Mg2GaAlIn2O8 in Cm by HSE06 => volume per atom 11.2 Å^3/atom
In2Mg4LiNaSe8 in No. 6 by PBEsol => volume per atom 27.0 Å^3/atom
InMgCa3 in No. 63 by PET-OMAD-S (machine-learned potential) => volume per atom 30.7 Å^3/atom
SrSbH in No. 1 by PBEsol => volume per atom 24.3 Å^3/atom
Hg2Zn2STe3 in No. 8 by PBEsol => volume per atom 28.9 Å^3/atom
Ga2Mg in No. 194 by r2SCAN+SOC => volume per atom 18.3 Å^3/atom [experiment: volume = 19.01 Å³/atom (diffraction)]
Pt5CdSi in P4/mmm by rMS-RPBEl => volume per atom 15.7 Å^3/atom
AlTiN2 in No. 166 by MEAM (force field) => volume per atom 9.4 Å^3/atom
Al3CoRu2 in No. 123 by SevenNet-l3i5 (machine-learned potential) => volume per atom 12.9 Å^3/atom
Au2Pd2W in No. 8 by r2SCAN => volume per atom 15.8 Å^3/atom
Pt2CrV in No. 123 by PBEsol (remark: doubtful) => volume per atom 13.6 Å^3/atom
HfWSiGe3 in No. 5 by r2SCAN => volume per atom 16.0 Å^3/atom
Cd2MgSe3 in No. 164 by MS0 => volume per atom 22.3 Å^3/atom
NiCdRb2F6 in No. 225 by MACE-MPA-0 (machine-learned potential) (remark: not the ground state) => volume per atom 16.2 Å^3/atom
La2BiTe in I41/amd by PBEsol => volume per atom 34.0 Å^3/atom
ZnMgGeO4 in No. 8 by rigid-ion Morse (force field) => volume per atom 12.0 Å^3/atom
IrRhPd in P-3m1 by PET-OMat-S (machine-learned potential) => volume per atom 14.6 Å^3/atom
ZrPd3 in I4/mmm by SOGGA => volume per atom 15.6 Å^3/atom [experiment: ZrPd3 (P63/mmc): volume = 15.74 Å³/atom (diffraction)]
HgCd3Se3S in No. 38 by PBEsol => volume per atom 27.5 Å^3/atom
Ta4N3 in Fmmm by PBEsol => volume per atom 11.6 Å^3/atom
Ga3Al5In4P6As6 in No. 1 by r2SCAN => volume per atom 23.3 Å^3/atom
ZnCaSO in No. 25 by WC => volume per atom 16.8 Å^3/atom
Zn6Zr3HfSc2 in No. 107 by PBEsol => volume per atom 17.7 Å^3/atom
AgSn in No. 194 by r2SCAN+SOC => volume per atom 23.1 Å^3/atom
Ga2Ti6Se in No. 225 by PBEsol => volume per atom 17.3 Å^3/atom
Zn4KP3 in No. 166 by HSE06 => volume per atom 20.3 Å^3/atom [experiment: volume = 20.19 Å³/atom (200 K, diffraction)]
Pd5Y2Ge2 in No. 123 by LDA => volume per atom 16.8 Å^3/atom
Ag3Y3Si2Ge in No. 189 by PBEsol => volume per atom 19.5 Å^3/atom
CoRu2Mn3As3 in No. 38 by MACE-MPA-0 (machine-learned potential) => volume per atom 14.4 Å^3/atom
orthorhombic BVO by r2SCAN => volume per atom 13.3 Å^3/atom [experiment: volume = 13.46 Å³/atom (diffraction)]
Al2SrGe2 in No. 69 by PET-MAD-S 1.6 (machine-learned potential) (remark: doubtful: it relaxed to a cell whose proportions differ from the given one's by over 8%) => volume per atom 22.0 Å^3/atom
Ga4AuAgPt2 in No. 6 by optPBE-vdW => volume per atom 17.6 Å^3/atom